First-principles data

formula & symmetry & case & observed & method & remark & result \\
\hline
GaSc₃O (110) surface & Pm-3m & - & - & DFT-PBEsol & - & surface energy per unit area 1.63 J/m² \\
NaMnInF6 & P42nm & (211) surface & - & r2SCAN+U & - & surface energy per unit area 0.60 J/m² \\
BeCs₂GeTe₄ & C2/c & - & - & r2SCAN+rVV10 & - & phononic thermal conductivity κ_ph parallel to the crystallographic a axis at room temperature from the BTE at the r2SCAN level 0.65 W/m·K; lattice thermal cond. κ_latt ∥ b (T = 300 K, r2SCAN, Boltzmann eq.) 0.63 W/m·K; lattice thermal conductivity along the c axis at room temperature (BTE, r2SCAN) 0.26 W/m·K; thermal-conductivity-weighted median phonon mean free path at room temperature from r2SCAN BTE calculations 17.1 nm; isotropic average of the lattice thermal conductivity tensor at room temperature without isotopic disorder (phonon Boltzmann equation, r2SCAN meta-GGA) 0.52 W/m·K; four-phonon scattering fraction for heat-carrying modes at room temperature from the Boltzmann transport equation with r2SCAN 12.1 % \\
CaO₂ (calcium peroxide) & Pnnm & - & - & DFT-HSE06 & - & calculated smallest direct band-gap energy E_g,dir 5.65 eV \\
Tm₂O₃ (thulium oxide) & Ia-3 & wavelength: 213, thickness: 1200, diameter: 40, bias: 3, gap: HSE06, bands: semilocal, hole mobility: 3.5 & - & HSE06, without spin-orbit coupling & with an input set by hand; 4f levels left out & calculated photodiode band gap 5.63 eV \\
AlCsSi₇P₂ & P2₁/m & - & - & DFT-HSE06 & - & total magnetic moment per atom 0.00 μ_B/atom \\
ThPbTe₃ & Fddd & temperature: 300 & - & DFT-r2SCAN & - & highest principal lattice thermal conductivity (LTC) at room temperature from an r2SCAN phonon BTE calculation 0.77 W/m·K; isotropic average of the lattice thermal conductivity tensor at room temperature without isotopic disorder (phonon Boltzmann equation, r2SCAN meta-GGA) 0.63 W/m·K; four-phonon scattering fraction for heat-carrying modes at room temperature from the Boltzmann transport equation with r2SCAN 12.4 %; thermal-conductivity-weighted median phonon mean free path at room temperature from r2SCAN BTE calculations 29.5 nm; phononic thermal conductivity κ_ph parallel to the crystallographic a axis at room temperature from the BTE at the r2SCAN level 0.47 W/m·K; lattice thermal cond. κ_latt ∥ b (T = 300 K, r2SCAN, Boltzmann eq.) 0.77 W/m·K \\
NaCoPtO4 & Pmmn & - & - & DFT-r2SCAN & - & total magnetic moment per atom 0.00 μ_B/atom \\
Tl₂SiTe₃ & Pnma & temperature: 600, bands: hse06, carriers: electrons, doping: 19 & - & strained cells' levels (r2SCAN, without spin-orbit coupling) & - & conduction-band deformation potential 3.2 eV \\
Bi₈AuPd₃ & R-3 & - & - & r2SCAN+rVV10 & - & shear modulus G 18 GPa; Young's modulus E 51 GPa \\
ZnCdHg₂S₄ & I-42m & temperature: 300, mass of: S, mass: 79.0 & - & Boltzmann equation in r2SCAN+rVV10, with S's mass set to 79 & - & off-diagonal share of the phonon thermal conductivity at room temperature from r2SCAN Boltzmann transport with one atomic species assigned a different mass 13.40 %; r2SCAN BTE 4ph share of heat-carrying phonon scattering at room temperature with mass substitution on one element 38.5 %; κ-weighted median phonon MFP at room temperature with mass substitution on one element (Boltzmann transport, r2SCAN meta-GGA) 6.8 nm; lattice thermal conductivity along the a axis at room temperature from the Boltzmann transport equation in r2SCAN with the atomic mass of one element changed 1.08 W/m·K; κ_l,b (300 K, BTE, r2SCAN, mass substitution on one element) 1.08 W/m·K; c-axis lattice thermal conductivity at room temperature from the Boltzmann transport equation in r2SCAN with the atomic mass of one element altered 0.64 W/m·K \\
HfI₂ & P6₃/mmc & temperature: 600, bands: hse06, carriers: holes, doping: 19 & - & strained cells' levels (r2SCAN, without spin-orbit coupling) & - & DP constant for holes 1.1 eV \\
Ca₂PO₃N & Pnma & - & - & DFT-r2SCAN & - & ρ 3.33 g/cc; energy above the convex hull of competing phases -21 meV per atom; cohesive energy 5.63 eV/atom \\
SnGa₂ZnN₄ & I-4 & - & - & DFT-r2SCAN & - & calculated bandgap 1.13 eV \\
TiGe₂O₆ & Pnnm & - & - & DFT-HSE06 & - & calculated smallest direct band-gap energy E_g,dir 3.05 eV; calculated E_g (with SOC) 3.05 eV \\
Mn₂YH & C2/m & - & - & DFT-r2SCAN & - & shear modulus G 45 GPa; Young's modulus E 106 GPa \\
RbFeO₂ (rubidium ferrite) & P4₁2₁2 & - & - & r2SCAN+U & - & ρ 4.15 g/cc; energy above the convex hull of competing phases 10 meV per atom \\
Cs₇Cu₇O₁₆ & P-1 & - & - & r2SCAN+U & - & shear modulus G 9 GPa; Young's modulus E 23 GPa \\
theta-alumina & - & - & Al2O3 (corundum, R-3c): shear modulus = 163.2 GPa (298 K, isotropic average); Al2O3 (α, R-3c): Young's modulus = 380 GPa & DFT-r2SCAN & - & shear modulus G 113 GPa; Young's modulus E 287 GPa \\
MgMn₂O₄ (magnesium manganite) & Pbcm & - & MgMn2O4 (phase not stated): saturation moment per atom = 0.029 μB (4.2 K, approximate) & r2SCAN+U & - & largest atomic magnetic moment 3.34 μ_B; J_s 0.00 T; magnetic energy difference ΔE = E_other − E_FM (lowest-energy other order) -33 meV per magnetic atom \\
Mo₂NbHg₂KTe₂Se₄ & Cm & - & - & r2SCAN+rVV10 & - & mean atomic volume 24.2 Å^3/atom \\
Y5Bi2O6F9 & Aem2 & - & - & DFT-r2SCAN & - & total magnetic moment per atom 0.00 μ_B/atom \\
thortveitite-type scandium disilicate & - & temperature: 300 & thermal conductivity = 9.3 W/(m K) (polycrystal, 295 K, steady-state thermoreflectance) & Boltzmann equation in r2SCAN & - & orientation-averaged phonon thermal conductivity at room temperature from r²SCAN Boltzmann transport calculations 9.94 W/m·K; κ_lat along the lowest-conductivity axis (T = 300 K, r²SCAN) 9.10 W/m·K; ratio of κ_L in the most conductive direction to that in the least conductive at room temperature (Boltzmann transport, r²SCAN) 1.16; mean relative phonon linewidth at room temperature (BTE, r2SCAN) 1.85 %; wave-like tunneling fraction of the lattice thermal conductivity at room temperature from the Boltzmann transport equation with r2SCAN 4.22 % \\
GaGeSe & P-3m1 & - & - & r2SCAN+D4 & - & ρ 5.07 g/cc; energy above the convex hull of competing phases 15 meV per atom \\